Task: estimate the HSE06 result for HfTiNbSn in P4mm (remark: without LO-TO splitting).
Answer: highest-frequency Γ mode without LO–TO splitting 259 cm^-1

Task: estimate the HSE06 result for Co6Ta2B in Fm-3m (FM ordering) (remark: doubtful: it includes the strain energy of another functional's geometry).
Answer: E_f 0.01 eV per atom

Task: estimate the PBEsol result for TiSeO in P31.
Answer: hole eff. mass (directional harmonic avg.) 1.345 m₀, isotropic shear modulus μ (Hill approximation) 5.79 GPa, VRH Young's modulus 15.43 GPa, elastic stiffness coefficient c11 23.72 GPa and elastic stiffness coefficient c12 11.81 GPa

Q: What does DSH give for 14H-carborundum?
A: The computed E_g^dir is 4.216 eV.
Experiment gives SiC (3C, F-43m) a smallest direct gap of 6.0 eV (298 K).

Q: What does r2SCAN give for AlIn6As7 in R3m?
A: The D_calc is 5.320 g cm⁻³, the ⟨d_NN⟩ is 2.600 Å, the lattice parameter along the a axis is 4.276 Å, the unit-cell parameter c is 73.36 Å and the ⟨d_NN⟩ (As site, 4-fold coordination) is 2.620 Å.

Q: What does PBEsol give for CuPtRhTi in Pmmm (at 6 gigapascals)?
A: The cell volume per atom is 13.3 Å^3/atom.

Task: estimate the HSE06 result for CdPb3Se4 in Amm2.
Answer: computed E_g^dir 1.147 eV and hole eff. mass (directional harmonic avg.) 0.193 m₀

Q: What does PET-OMat-S (machine-learned potential) give for Sr3V2Se7 in I4/mmm (remark: without LO-TO splitting)?
A: The highest-frequency Γ mode without LO–TO splitting is 241 cm^-1.

Task: estimate the r2SCAN result for La2NiSb in Pnma.
Answer: maximum first-shell La–neighbour separation r_max 2.999 Å

Q: What does r2SCAN give for Zn3Hg3CdS7 in R3m?
A: The photon energy at which the absorption coefficient reaches 10 μm⁻¹ is 2.538 eV, the reflectance at 589 nm is 22.01 %, the refractive index at 589 nm is 2.723, the k (589 nm) is 0.325, the refractive index at 193 nm is 2.358 and the k (193 nm) is 1.928.

Q: What does LDA give for neptunium diantimonide in P4/nmm (remark: not the ground state)?
A: The DOS within ~0.2 eV of E_F is 3.167 states/eV per atom, the spin polarisation in the vicinity of the Fermi level is 84.36 % and the largest local magnetic moment (spin contribution) is 3.169 Bohr magnetons.
Measurements on NpSb2 (LaSb2 type, Cmce) find an ordered moment of 1.9 μB (for Np).

Q: What does BLYP give for TiZrHf2Si4 in Pm (uniaxial strain ε = -4.5% along [100])?
A: The DOS within ~0.2 eV of E_F is 0.253 states/eV per atom.

Q: What does HSE06 give for InSbSTe2 in Imm2?
A: The computed E_gap is 0.00 eV.

Task: estimate the HSE06 result for VMo2TaSe8 in P3m1 (-0.75% uniaxial strain along [11-20]).
Answer: computed E_gap 0.00 eV

Q: What does r2SCAN+rVV10 give for Fe2La2SiGe3 in P-1 (remark: doubtful: it includes the strain energy of another functional's geometry)?
A: The E_f is -0.47 eV per atom.

Q: What does LDA+U give for FeCs2BrF6 in I4/mmm (antiferromagnetic order between adjacent (110) planes) (remark: doubtful: the cells may differ in a second way, such as a distortion that only some of them made, so their differences needn't come from the stated change)?
A: The cell volume per atom is 17.7 Å^3/atom.

Task: estimate the PET-OMat-S (machine-learned potential) result for AlNiIrCo in Pmmm.
Answer: incompressibility 203 GPa

Q: What does TASK give for NiLuLiSi in F-43m (lattice fixed to that of LiScNiSi)?
A: The largest local magnetic moment (spin contribution) is 0.007 Bohr magnetons.

Task: estimate the LDA result for AuInSSe in P4mm.
Answer: DOS within ~0.2 eV of E_F 0.231 states/eV per atom

Q: What does MACE-MPA-0 (machine-learned potential) give for barium metatantalate in C2/m (remark: without LO-TO splitting)?
A: The highest-frequency Γ mode without LO–TO splitting is 797 cm^-1.

Task: estimate the LDA (VWN) result for nickel digermanide in Fm-3m.
Answer: DOS within ~0.2 eV of E_F 0.367 states/eV per atom and mean Fermi velocity ⟨v_F⟩ 8.023 10⁵ m/s

Task: estimate the r2SCAN result for RuMg2H6 in Fm-3m (uniaxial [111] strain of +2%, laterally clamped).
Answer: computed E_gap 3.47 eV

Task: estimate the HSE06 result for lithium metaaluminate in I-42d (ordered I-42d structure).
Answer: cell volume per atom 10.1 Å^3/atom
Measurements on LiAlO2 (P41212) find a volume of 10.52 Å³/atom (diffraction).

Q: What does r2SCAN give for CrCoCl6 in R-3?
A: The cell volume per atom is 20.2 Å^3/atom.

Q: What does r2SCAN+D3(BJ) give for GaInTeS in Cm (ordering with Cm symmetry, 50% of pairs unlike)?
A: The E_f is -0.50 eV per atom.

Task: estimate the WC result for silicon(IV) oxide in Cc (strained +1.5% in shear between [010] and [001]) (remark: doubtful).
Answer: hole eff. mass (directional harmonic avg.) 2.901 m₀

Task: estimate the PBEsol result for Pt5Cu7 in Cm (+3% biaxial strain in the (001) plane).
Answer: DOS within ~0.4 eV of E_F 0.656 states/eV per atom, strain energy 9.575 meV per atom and mean in-plane stress (negative in compression) 3.672 GPa

Q: What does PBEsol give for RhPbBaGe2 in I4mm?
A: The min. optical phonon freq. at Γ (imag. as negative) is 65.10 cm^-1.

Task: estimate the HSE06 result for MgPb2SnTe4 in P2/m.
Answer: computed E_gap 0.40 eV

Task: estimate the r2SCAN+D3(BJ) result for C7H9NO2S in P1 (under biaxial strain of +0.75% in the (100) plane).
Answer: lattice parameter along the a axis 4.984 Å, b-axis lattice constant 8.231 Å, unit-cell parameter c 9.754 Å, D_calc 1.496 g cm⁻³, ⟨d_NN⟩ 1.160 Å and minimum distance from C to its nearest neighbors 1.081 Å
As measured, C7H9NO2S (P1) has a = 5.156, b = 8.325, c = 9.858 Å (single crystal, 295 K, single-crystal X-ray diffraction, on the paper's own axes).

Q: What does SevenNet-l3i5 (machine-learned potential) give for Ru2ScKO6 in P4/mmm?
A: The min. optical phonon freq. at Γ (imag. as negative) is -258.2 cm^-1.

Task: estimate the HSE06 result for Mg3HgZnS5 in R3m (on the lattice of Cd3HgZnS5).
Answer: ⟨d_NN⟩ 2.492 Å and ⟨d_NN⟩ (Mg site, 4-fold coordination) 2.510 Å